Sc3C in R-3m; HISS; calculated energy gap 0.00 eV
LuGaO3 in R-3c; HSE06; calculated energy gap 5.57 eV
(110)-oriented Sn2Pb3SeTe4 surface in I4/mmm, 9.5 Å thick film; HISS; calculated energy gap 0.88 eV
BiCuTe3 in Cmc21; PBEsol; calculated energy gap 0.18 eV
BiSrAsS6 in P312; r²SCAN+D3(BJ); calculated energy gap 0.23 eV
CsIF in I4/mmm, (001) surface, 10.5 Å film; HSE06; calculated energy gap 0.00 eV
WReS4 in Pmmn; rVV10; calculated energy gap 0.00 eV
NaK3H4S4 in P1; evGW0@r²SCAN; calculated energy gap 6.05 eV
(100)-oriented CuNi2Zr surface in I4/mmm, 5.7 Å thick film; LDA; calculated energy gap 0.00 eV
(311)-oriented Sn2Ir surface in Fm-3m, 9.6 Å thick film; r²SCAN+SOC; calculated energy gap 0.00 eV [observed: bulk Sn2Ir (Fm-3m): band gap 0 eV (a metal, no gap)]
Pd7Sc3 in C2/m; HSE12s; calculated energy gap 0.00 eV
FeRhPdZn in F-43m; HSE06; calculated energy gap 0.00 eV
(110)-oriented InRh5Sc4 surface in P4/mmm, 6.8 Å thick film; HSE06; calculated energy gap 0.00 eV
(001)-oriented NaAsS2 surface in C2/c, 8.2 Å thick film; rev-vdW-DF2; calculated energy gap 1.07 eV [observed: bulk NaAsS2 (P21/c): band gap 2.23 eV]
MnFe3Co, (010) film, about 8 Å thick (on the ordered crystal's own axes); HSE06; calculated energy gap 0.00 eV
PtBi2 in Pnnm, (001) surface, 10.4 Å film; HISS+SOC; calculated energy gap 0.00 eV [observed: bulk PtBi2 (Pa-3): band gap 0 eV (a metal, no gap)]
InPt5, (010)-oriented slab, thickness ≈ 8 Å, indexed as {110} in the underlying cubic cell, Pd substituted for the outermost Pt; PBEsol+DMFT; calculated energy gap 0.00 eV
Ag2RuV in P4/nmm; r2SCAN; calculated energy gap 0.00 eV
(010)-oriented CoPS surface in P21/c, 8.0 Å thick film; HSE06; calculated energy gap 0.62 eV [observed: bulk CoPS (pyrite-type derivative, tetragonal): band gap 0.4 eV (298 K)]
RhRu4Sc5 in P4/mmm; r²SCAN-L; calculated energy gap 0.00 eV
(10-11)-oriented Fe2Sb3 surface in R-3c, 5.2 Å thick film; HISS; calculated energy gap 0.00 eV
Ni3AuInBi in P3m1, (11-20) surface, 6.6 Å film; AM05; calculated energy gap 0.00 eV
(10-10)-oriented GaRu3Ti2 surface in P-3m1, 11.1 Å thick film; HSE06; calculated energy gap 0.00 eV
LaInO3 in Imma; HSE06; calculated energy gap 4.24 eV